Benchmark for Ca6FeN5 (P63/mcm)

Lattice constant c: calculated: DFT-r2SCAN 12.18 Å | experiment: 12.332 Å
Lattice constant a: calculated: DFT-r2SCAN 6.209 Å | experiment: 6.237 Å